{"compound": "CsPbCl3", "space_group": "#160", "method": "HSE06@PBE", "calculated minimum vertical band gap [eV]": 2.489}
{"compound": "Cs2Co2As2O7", "space_group": "#8", "method": "r²SCAN", "largest on-site spin moment [μ_B]": 2.860}
{"compound": "LaAgPbSb", "space_group": "#129", "system": "+3% (110) biaxial strain", "method": "PBE", "electronic density of states near the Fermi level (within about 0.2 eV) [states/eV per atom]": 0.611, "strain energy Es [meV per atom]": 13.17, "average in-plane stress (σxx + σyy)/2 (tensile > 0) [GPa]": 2.410}
{"compound": "GeBi2S2Te2", "space_group": "#44", "system": "pressure: 6 GPa", "method": "PBE", "average volume per atom [Å³ per atom]": 27}
{"compound": "Cs2Sc2SO3", "space_group": "#166", "method": "HSE06", "calculated minimum vertical band gap [eV]": 4.073}
{"compound": "Heusler LaAu2In", "space_group": "#225", "method": "PBEsol", "heat of formation [eV atom⁻¹]": -0.7}
{"compound": "NbMoSe2Te2", "system": "2D sheet", "method": "r2SCAN+rVV10", "electronic density of states near the Fermi level (within about 0.2 eV) [states/eV per atom]": 0.428}
{"compound": "ordered GeS0.5Se0.5", "system": "2D sheet, +1% equibiaxial in-plane strain", "method": "HSE06@PBE", "calculated minimum vertical band gap [eV]": 2.209}
{"compound": "InAuO", "space_group": "Cmme", "system": "at 6 GPa", "method": "PBE+D3(BJ)", "electronic density of states near the Fermi level (within about 0.2 eV) [states/eV per atom]": 0.117}
{"compound": "GaAl2BP4", "space_group": "Pm", "system": "+1% biaxial strain in the (001) plane", "method": "GFN1-xTB (tight binding)", "strain energy Es [meV per atom]": 1.437, "average in-plane stress (σxx + σyy)/2 (tensile > 0) [GPa]": 1.196}
{"compound": "RhCo2Ni", "space_group": "#156", "method": "LDA", "magnetization M [μB/atom]": 1.2}
{"compound": "IrP2", "space_group": "#14", "method": "PBEsol", "calculated density [g/cm³]": 9.333, "mean NN distance [Å]": 2.256, "a [Å]": 5.739, "unit-cell edge length b [Å]": 5.788, "unit-cell edge length c [Å]": 5.851, "conventional unit cell angle β [°]": 111.5, "measured": "density 9.25 g/cm³ (arsenopyrite, 298 K), a = 5.74, b = 5.79, c = 5.85 Å (powder, on the paper's own axes)"}
{"compound": "NiCo2Te4", "space_group": "Fd-3m", "method": "r²SCAN", "heat of formation [eV atom⁻¹]": -0.2}
{"compound": "Li2SrTa2O7", "space_group": "I4/mmm", "system": "+3% uniaxial strain along [001]", "method": "PBE", "electron effective mass [m_0]": 0.43}
{"compound": "ordered Al0.2Sc0.8N", "space_group": "#87", "system": "uniaxially strained by -0.75% along [001]", "method": "PBEsol", "strain averaged over the two transverse directions [%]": 0.164}
{"compound": "InGaZnO4", "space_group": "#160", "system": "+1.5% equibiaxial strain in (0001), other strain components zero", "method": "HSE03", "calculated minimum vertical band gap [eV]": 2.444, "measured": "unstrained InGaZnO4 (R-3m): band gap 3.5 eV (single crystal)"}